DFT results

Formula  Space group  Case  Functional  Remark  Result  expt.
rhombohedral TiTaCN  R3m  O at the N position, 14.3% O doping  DFT-r2SCAN  -  a-axis length 3.088 Å; cell parameter along the c axis 15.24 Å; ⟨dNN⟩ (dopant site, 6-fold coordination) 2.295 Å; atomic volume change ΔΩ/Ω0 0.401 %  -
triclinic Ge2Si5  P1  -  DFT-PBEsol  -  a-axis length 3.897 Å; cell length b 6.740 Å; cell parameter along the c axis 11.68 Å  -
(010)-oriented monoclinic HgPb2Sn surface  Cm  slab thickness = 5.1 Å  PET-OMAD-S (machine-learned potential)  doubtful  specific surface energy 0.3 J/m2  -
monoclinic ordered AlP0.5As0.5  Cm  -  GFN1-xTB (tight binding)  -  V/N 21 Å3/atom  -
tetragonal ordered SrHf0.5Ti0.5O3  I4/m  -  DFT-PBE  doubtful: it includes the strain energy of another functional's geometry  formation energy -3.3 eV atom⁻¹  -
Mo2Pt3Au3  P4mm  -  DFT-PBE  -  incompressibility 201 GPa  -
wurtzite cadmium telluride  P63mc  neutral antisite Te on the Cd sublattice, 36 atoms per supercell  DFT-PBEsol  -  calculated gap between the highest occupied and lowest unoccupied levels 0.301 eV  -
Ba2SrZrTi2O9  P-3m1  -  DFT-PBEsol  doubtful  hole conductivity effective mass (directional harmonic mean) 1.192 mₑ  -
orthorhombic hafnium oxide (HfO2)  Pbca  (001)-oriented surface, slab thickness = 5.0 Å  DFT-r2SCAN  -  mean nearest-neighbour distance 1.998 Å; film thickness (nucleus to nucleus) 4.197 Å; shortest interatomic distance 1.939 Å  -
MoReS3Se  P3m1  -  PBE+rVV10L  doubtful: the cell's symmetry or starting geometry may have kept it from a lower structure  DOS within ~0.4 eV of EF 0.377 states/eV per atom  -
monoclinic ordered In0.4Ga0.4Al0.2P  Cm  -  DFT-PBEsol  -  a-axis length 6.882 Å; cell length b 3.974 Å; cell parameter along the c axis 16.41 Å  -
beta-indium monoselenide  -  -  PBE+D3(BJ)  -  a-axis length 4.020 Å; cell parameter along the c axis 16.71 Å; volumetric mass density 5.503 g/cm³; mean nearest-neighbour distance 2.655 Å; mean interlayer distance 8.355 Å  a = 4, c = 16.62 Å (powder, X-ray diffraction), density = 5.55 g/cm³ (hexagonal)
CaLaCd2  Fm-3m  neutral Ca-on-La antisite, 32-atom cell, from the pure elements  PET-MAD-S 1.6 (machine-learned potential)  -  E_form 0.2 eV  -
SrSe  Fm-3m  neutral Se vacancy, 32-atom cell  DFT-r2SCAN  doubtful  total magnetization of the cell 0.000 μB  -
(100)-oriented orthorhombic Ga2AlSbAs2 surface  Imm2  slab thickness = 8.3 Å  RPBE  -  ionization energy 4.6 eV  -
monoclinic arsenic triselenide (As2Se3)  C2/m  atomically thin sheet, 3 monolayers  PBE+D3(BJ)  -  energy of cleavage 0.5 J/m2  -